MgIn2S4 (magnesium indium sulfide) [Pnma] by r2SCAN+rVV10 → volumetric mass density 4.09 g/cc, ΔE vs. competing phases 28 meV per atom, energy of cohesion 3.79 eV/atom [experiment: MgIn2S4 (spinel, Fd-3m): density = 4.132 g/cm³ (X-ray density)]
ReCo3Ni2 [P-62m] by r2SCAN → net spin moment 1.0 Bohr magnetons per atom
Mg6Sc2O9 [P-31m] by r2SCAN → atomic volume 10 Å3/atom
Co21Al2B6 [Fm-3m] by RPBE (remark: on (111)) → C_dl (RPBE) 17.7 μF/cm², PZC (RPBE) 0.09 V
TiGeO4 [I-4m2] by r2SCAN+rVV10 → net spin moment 0.0 Bohr magnetons per atom
YCo14Ni6Al2B6 [R3m] by r2SCAN → formation energy -0.3 eV/atom
Ti3VPt4Si4 [P-43m] by r2SCAN → net spin moment 0.1 Bohr magnetons per atom
AgGa5S8 [P-42m] by HSE06 → calculated electronic band gap 2.4 eV
ordered Ba1.5Sr0.5C3 [Cm] by r2SCAN+rVV10 → atomic volume 21 Å3/atom
CsC4Bi2Se [P2/m] by r2SCAN+rVV10 → calculated electronic band gap 0.0 eV
FeCoSi(210) slab [Pnma] by r2SCAN → γ_surf 1.8 J m⁻²
SiO2 (silicon dioxide) [I4_1/amd] by r2SCAN → net spin moment 0.0 Bohr magnetons per atom
Ga2AlS4 [P-3m1] by HSE06 → calculated electronic band gap 2.4 eV
Au2Ti2Ta2N3 [R-3m] by r2SCAN → shear modulus μ 83 GPa, Young's modulus of elasticity 223 GPa
Li7CuF8 [Fm-3m] by derived from HSE06, and from the study of self-trapping (r2SCAN, with the carrier's self-interaction removed) → calculated band gap minus the self-trapped hole level depth 0.73 eV
6H-aluminum nitride [P6_3mc] by HSE06 → calculated electronic band gap 5.1 eV [experiment: AlN (phase not stated): band gap = 6.2 eV (extrapolated to 0 K, Varshni fit)]
AlV2O6F·2H2O(40-1) slab [C2/m] by r2SCAN+rVV10 → γ_surf 0.6 J m⁻²
CsIr(SO4)2 [C2/m] by r2SCAN for the defects, against the other code's G0W0 band edges → p-type doping limit above the G0W0 VBM -1.12 eV
PdRuO4(131) slab [Cmmm] by r2SCAN → E_vac − E_F 6.2 eV
Co2TiGa [Fm-3m] by r2SCAN → volumetric mass density 7.94 g/cc, ΔE vs. competing phases -77 meV per atom, energy of cohesion 4.75 eV/atom, electronic DOS g(E_F) 0.26 per eV per atom
NaAgScInO4(101) slab [P2_1/m] by r2SCAN → γ_surf 0.8 J m⁻²
Ba2IrO4 [I4/mmm] by r2SCAN (remark: the magnetic order is undecided) → maximum local moment m_max 0.41 μB, magnetization 0.10 T, absolute value of the spin polarization at E_F 35 %, FM stabilisation energy against the most favourable competing order 0.0 meV per magnetic atom [experiment: ordered moment = 0.34 μB (for Ir, muon spin rotation)]
V11S16(001) slab [P-1] by r2SCAN → γ_surf 0.5 J m⁻²
TaNbO5(011) slab [Pnma] by r2SCAN → valence band maximum below the vacuum level 7.7 eV
ZrSn2S6 [P-31m] by DD-r2SCANH with spin-orbit coupling → calculated electronic band gap 1.6 eV
Yb2CrO6 [C2/c] by r2SCAN → atomic volume 12 Å3/atom
rhombohedral elemental mercury(10-11) slab by r2SCAN+rVV10 → E_vac − E_F 4.2 eV [experiment: Hg (solid, R-3m): work function = 4.49 eV (83 to 234 K, photoelectric threshold)]
CuBeGaSe3 [Cm] by the study of doping limits (r2SCAN, against HSE06's band edges) → n-type pinning energy below the CBM 0.91 eV, p-type doping limit above the VBM -0.20 eV
CsVS3 [Immm] by r2SCAN+rVV10 → volumetric mass density 3.11 g/cc, ΔE vs. competing phases 76 meV per atom, energy of cohesion 4.10 eV/atom
CmGa15As16 [I-43m] by HSE06 → calculated electronic band gap 1.3 eV
LiAsN2(110) slab [I-42d], against: water by band alignment (HSE06, as a correction to r2SCAN+rVV10) (remark: a learned potential puts a cut that couldn't be used 0.29 J/m² lower) → CBM energy above the H⁺/H₂ level at pH 7 (HSE06) 1.64 eV, band-edge overpotential for oxygen evolution χ(O₂) at pH 7 (HSE06) 2.21 eV, lower of the HER and OER driving forces at pH 7 for the most stable facet (HSE06) 1.64 eV
CaNi2O3(O2) [Pmmn] by r2SCAN+U → incompressibility 100 GPa